DFT results

We ran TM on Ba2SbO6 [Fm-3m] (remark: doubtful: a missing or small moment may come from starting with too little spin, or none) and found that its density of states within about 0.2 eV of the Fermi level is 1.450 states/eV per atom.
We ran PBEsol0 on orthorhombic BaSi2 (-1.6% isotropic strain within the (010) plane) and found that its calculated smallest direct gap is 1.921 eV. In the lab, BaSi2 (Pnma) shows a smallest direct gap of 1.39 eV (film, 500 nm, 295 K, direct absorption edge from photocurrent spectrum).
We ran HSE06 hybrid DFT on Y2NiAuC [P4/mmm] and found that its formation energy is -0.6 eV/atom.
We ran GFN1-xTB (tight binding) on 3R-NbS2 [R3m] (+1.5% shear strain between [11-20] and [1-100]) and found that its density of states within about 0.2 eV of the Fermi level is 1.401 states/eV per atom, its mean Fermi velocity is 1.161 10⁵ m/s, its energy relative to the unstrained cell is 0.375 meV/atom and its shear stress is 0.492 GPa.
We ran DFT (PBEsol) on CoCuSn2 [P-3m1] and found that its resistivity times mean free path, ρλ (mean over directions) is 9.182 10⁻¹⁶ Ω m², its resistivity times mean free path, ρλ (in the basal plane) is 7.448 10⁻¹⁶ Ω m², its resistivity times mean free path, ρλ (along c) is 17.18 10⁻¹⁶ Ω m², its Poisson's ratio (Hill average) is 0.318, its longitudinal speed of sound in a polycrystal is 4.543 km/s and its transverse speed of sound in a polycrystal is 2.346 km/s.
We ran HSE12 on Sc3As2S [P-3m1] and found that its calculated band gap is 0.0 eV.
When NaCl-type MgSe (shear strain of +1.8% between the [110] and [001] directions) is calculated with PET-OMAD-S (machine-learned potential), the lowest optical phonon at the zone centre (negative if imaginary) is 187.4 cm⁻¹, the mean lattice thermal conductivity at 300 K is 9.960 W/(m K) and the mean lattice thermal conductivity at 300 K with a single isotope of each element is 10.22 W/(m K).
When Ti3Rh2Ag [P4/mmm] is calculated with TM (remark: doubtful), the formation energy is -0.4 eV/atom.
When NaInCl4 [I-4] is calculated with r2SCAN meta-GGA, the lowest optical phonon at the zone centre (negative if imaginary) is 35.68 cm⁻¹.
When Cs2MgI4 [I4/mmm] is calculated with HSE06 hybrid DFT, the calculated smallest direct gap is 3.795 eV.
We ran optB88-vdW on Sr4GeTeI2 [P2/m] (remark: without LO-TO splitting) and found that its highest zone-center phonon frequency is 162 cm-1.
When SrLaAg2Ga2 [P-3m1] is calculated with DFT (PBEsol), the density of states within about 0.2 eV of the Fermi level is 0.838 states/eV per atom, the shear modulus (Hill average) is 18.88 GPa, the Young's modulus (Hill average) is 50.00 GPa, the elastic constant C11 is 98.33 GPa, the elastic constant C12 is 42.07 GPa and the elastic constant C13 is 35.96 GPa.